In experiments on CuGaSeTe (I-42d), the band gap is 1.5 eV (film, optical transmittance and reflectance).
Task: estimate the HSE06+D3(BJ)-ATM result for CuGaSeTe [I212121, orthorhombic] (+2% (001) biaxial strain).
Answer: calculated direct band gap 1.217 eV

Q: What does GLLB-SC give for cubic RbPbCl3 (at 0.5 GPa)?
A: The directionally averaged hole effective mass (harmonic mean) is 0.218 m₀.

Measurements on SnO2 (P42/mnm) find a volume of 11.91 Å³/atom (diffraction).
Task: estimate the PET-OMat-S (machine-learned potential) result for SnO2 [I4/mmm, tetragonal].
Answer: volume per atom 30.0 Å³/atom

When unstrained NaSbO3 (ilmenite, R-3) is measured, the band gap is 3.6 eV.
Task: estimate the DFT (LDA) result for NaSbO3 [R-3, rhombohedral] (lattice fixed to that of NaBiO3).
Answer: calculated band gap 1.76 eV

Q: What does MACE-MPA-0 (machine-learned potential) give for Sr2RuSnO6 [P4/mmm, tetragonal] (at 8 GPa) (remark: not the ground state)?
A: The volume per atom is 12.7 Å³/atom.

Task: estimate the PBE+D3(BJ) result for ordered Hf0.5Ti0.5S2 [P-3m1, trigonal] (-1% (0001) biaxial strain) (remark: doubtful: the gap is so narrow that the bands may be crossed or inverted).
Answer: calculated band gap 0.10 eV

Task: estimate the DFT (r2SCAN) result for Li2PNO2 [Cmc21] (+3% biaxial strain in the (010) plane, other dimensions held) (remark: doubtful).
Answer: directionally averaged hole effective mass (harmonic mean) 7.223 m₀

Q: What does PBEsol+D3(BJ) give for Sr3PBi [Pm-3m, cubic]?
A: The bulk elastic modulus is 36 GPa.

Q: What does DFT (PBEsol) give for CsMnCl3 [R-3m, rhombohedral] (remark: not the ground state; doubtful)?
A: The directionally averaged hole effective mass (harmonic mean) is 1.401 m₀.

Q: What does DFT (PBEsol) give for cubic NaTaO3 [Pm-3m, cubic] (+1% (001) biaxial strain) (remark: doubtful)?
A: The electron effective mass m* is 0.39 m₀.

Q: What does DFT (PBE) give for Nd2VCrO6 [P4/mmm, tetragonal]?
A: The magnetic moment per atom is 1.01 μB/atom.

Q: What does DFT (LDA) give for ScPb2NbO6 [Pmm2, orthorhombic] (under uniaxial strain of +0.8% in the [010] direction)?
A: The volume per atom is 13.3 Å³/atom.